Simulation summary

* As2Pd2Ra (P4/mmm): r²SCAN formation enthalpy -0.79 eV atom⁻¹
* Ir2Y5 (C2/c): r²SCAN theoretical density 7.45 g/cm³, decomposition energy ΔEd (compound minus competing phases) -6 meV/atom, cohesive energy (E_coh) 5.66 eV atom⁻¹, density of states at the Fermi level 0.92 per eV per atom
* CdS2Ta (P6_3/mmc): r2SCAN, from the optical spectrum plasma frequency ωp of the free electrons 4.01 eV
* Hg3Zr (Pm-3m): r²SCAN net spin moment 0.00 μB per atom
* cubic perovskite potassium cadmium fluoride: vdW-DF3-opt2 net spin moment 0.00 μB per atom
* InNSr2 (Cmcm): r2SCAN+rVV10 planar-surface αs 55 %, −ε′/ε″ (1064 nm) 0.00, spectral reflectance at 1064 nm 50 %, daylight transmittance at a film thickness of 10 nm 42 %, reflectance contrast between polarisations at 1064 nm 54 points, second-highest principal plasma energy divided by the highest 0.66
* CsK2P11 (R32): r2SCAN+rVV10 mean atomic volume 30.4 Å³ per atom
* Bi2MgYb (P4/nmm): r²SCAN (remark: the magnetic order is undecided) net spin moment 0.02 μB per atom
* Heusler HoPbPd2: r2SCAN, at 300 K with vibrations r2SCAN volume at 300 K including vibrational effects 20.11 Å³ per atom
* TcZr2 (I4/mmm): r²SCAN bulk modulus B0 124 GPa
* ZrGa2 (Imma): GGA-PBEsol mean atomic volume 17.1 Å³ per atom [expt.: ZrGa2 (Cmmm): volume 17.69 Å³/atom (diffraction)]
* orthorhombic magnesium silicon nitride: r²SCAN net spin moment 0.00 μB per atom
* LiZr2PTe2 (R-3m): anisotropic Eliashberg theory in PBEsol Tc (aniso. Eliashberg) 0.1 K
* Al2Se2SiZn (I-4m2): r2SCAN+rVV10 computed Eg 1.24 eV
* SrNb2WSe6 (P-62m): r2SCAN+rVV10 computed lowest direct bandgap 1.31 eV
* chromium sulfide bromide (P4_2/mmc): r2SCAN+rVV10 highest hole effective mass in any crystal direction 2.58 m0, energy separation to the next band at the valence band maximum 0.33 eV, minimum CB to CB+1 separation ΔE_min around the CBM 0.17 eV, minimum energy spacing between the highest and second-highest valence bands near the band edge 0.21 eV
* Ta2Te (P4/nmm): GGA-PBEsol logarithmically averaged phonon energy ħω_log 11.2 meV, intrinsic London penetration depth 111 nm, intrinsic coherence length ξ0 19 nm, superconducting gap anisotropy on the Fermi surface 46 %, twice the first moment of the Eliashberg function α²F(ω) 179 meV²
* O6Ra2SnTi (Fm-3m): r2SCAN with independent particles and G0W0's gap independent-particle electronic dielectric constant 4.49, V-number 28.9, spread in the absorption edge across light polarizations 0.00 eV, absorption coefficient at 230 nm 24.98 per μm
* ClKO4SZn (P4/n): GGA-PBEsol net spin moment 0.00 μB per atom
* AlMo2ReSi5 (I4mm): r²SCAN theoretical density 7.51 g/cm³, decomposition energy ΔEd (compound minus competing phases) 12 meV/atom, cohesive energy (E_coh) 5.56 eV atom⁻¹, density of states at the Fermi level 0.06 per eV per atom
* Li2Sb (Pmmn): GGA-PBEsol computed Eg 0.00 eV
* BaP2Re2 (I4/mmm), wavelength: 532, thickness: 10: GGA-PBEsol C* value in CIELAB colour space 13, planar-surface αs 47 %, daylight transmittance at a film thickness of 10 nm 37 %, hyperbolic window width ΔE 0.41 eV, reflectance contrast between polarisations at 532 nm 3 points
* yttrium(III) selenide (Pnma): r2SCAN+rVV10 theoretical density 5.66 g/cm³, decomposition energy ΔEd (compound minus competing phases) -67 meV/atom, cohesive energy (E_coh) 5.55 eV atom⁻¹ [expt.: Y2Se3 (Fddd): density 5.13 g/cm³]
* Au2Ca3Mg2Te2 (R-3m): r2SCAN+rVV10 formation enthalpy -1.09 eV atom⁻¹